Simulation summary

Within PBE+D3(BJ), VHfSSe3 (P3m1) (magnetic moments reversed on every other (10-10) plane) is found to have a density of 6.655 g cm⁻³ and a nearest-neighbor distance averaged over all atoms of 2.529 Å.
In the lab, In2O3 (bcc, Ia-3) shows a density of 7.18 g/cm³. Within GGA-PBE, In2O3 (C2/m) is found to have a density of 6.692 g cm⁻³, a nearest-neighbor distance averaged over all atoms of 2.111 Å, a cell length a of 12.34 Å, a b lattice parameter of 3.364 Å, a c-axis lattice parameter of 6.916 Å and a conventional unit-cell parameter β of 106.2 °.
In the lab, unstrained ReO3 (Pm-3m) shows a density of 7.43 g/cm³. cubic ReO3 (Pm-3m) (-1% uniaxial strain along [001]) was studied in GGA-PBEsol, where its density equals 7.333 g cm⁻³, its nearest-neighbor distance averaged over all atoms equals 1.875 Å, its shortest bond length from Re to its first coordination sphere equals 1.865 Å, its longest Re bond length in the first coordination shell equals 1.885 Å and its average lateral strain equals 0.083 %.
When PbS (galena, Fm-3m) is measured, the density is 7.6 g/cm³. Within rev-vdW-DF2, PbS (Cmcm) is found to have a density of 7.648 g cm⁻³, a nearest-neighbor distance averaged over all atoms of 2.712 Å, a cell length a of 4.136 Å, a b lattice parameter of 11.72 Å, a c-axis lattice parameter of 4.288 Å and a ⟨d⟩ from the Pb site to its 5 NNs of 2.929 Å.
When unstrained InN (P63mc) is measured, the density is 6.88 g/cm³. Within r²SCAN, rock-salt InN (Fm-3m) (+1.5% uniaxial strain along [001]) is found to have a density of 8.393 g cm⁻³, a nearest-neighbor distance averaged over all atoms of 2.321 Å, a shortest bond length from N to its first coordination sphere of 2.321 Å, a longest N bond length in the first coordination shell of 2.366 Å and an average lateral strain of -0.447 %.
Within GGA-PBEsol, ZrSi3O8 (C2) (at 9 gigapascals) is found to have a density of 4.400 g cm⁻³, a nearest-neighbor distance averaged over all atoms of 1.663 Å and a ⟨d⟩ from the Zr site to its 4 NNs of 2.096 Å.
Within rev-vdW-DF2, MgSnO2 (P4mm) is found to have a density of 4.047 g cm⁻³, a nearest-neighbor distance averaged over all atoms of 2.056 Å, a cell length a of 3.868 Å, a c-axis lattice parameter of 4.799 Å and a ⟨d⟩ from the Mg site to its 4 NNs of 2.000 Å.
Within LDA, ScAlN2 (Cm) is found to have a density of 3.712 g cm⁻³, a nearest-neighbor distance averaged over all atoms of 1.978 Å, a cell length a of 10.49 Å, a b lattice parameter of 3.440 Å, a c-axis lattice parameter of 7.432 Å and a conventional unit-cell parameter β of 90.76 °.
Within GGA-PBE, Cd2HfSnO6 (I4/m) is found to have a density of 7.925 g cm⁻³, a nearest-neighbor distance averaged over all atoms of 2.131 Å, a cell length a of 5.677 Å, a c-axis lattice parameter of 8.037 Å and a ⟨d⟩ from the Cd site to its 8 NNs of 2.635 Å.
Within GGA-PBE, NiCuAl4 (P4/mmm) is found to have a density of 4.031 g cm⁻³, a nearest-neighbor distance averaged over all atoms of 2.475 Å, a cell length a of 4.127 Å, a c-axis lattice parameter of 5.567 Å and a ⟨d⟩ from the Ni site to its 10 NNs of 2.531 Å.
When MoO2 (P42/mnm) is measured, a = 4.847, c = 2.814 Å (diffraction). When MoO2 (distorted rutile, P21/c) is measured, the density is 6.47 g/cm³. Within GGA-PBE, rutile MoO2 (P42/mnm) is found to have a density of 6.087 g cm⁻³, a nearest-neighbor distance averaged over all atoms of 2.013 Å, a cell length a of 4.671 Å, a c-axis lattice parameter of 3.200 Å and a ⟨d⟩ from the Mo site to its 6 NNs of 2.041 Å.
When unstrained V3Ga (Pm-3n) is measured, the density is 6.64 g/cm³ (x-ray lattice parameters). A15 V3Ga (Pm-3n) (ε_biax = +2% in the (001) plane) was studied in GGA-PBE, where its density equals 6.632 g cm⁻³, its nearest-neighbor distance averaged over all atoms equals 2.416 Å, its shortest bond length from Ga to its first coordination sphere equals 2.662 Å, its longest Ga bond length in the first coordination shell equals 2.707 Å and its lattice strain Δd/d_0 of the (001) planes equals -2.340 %.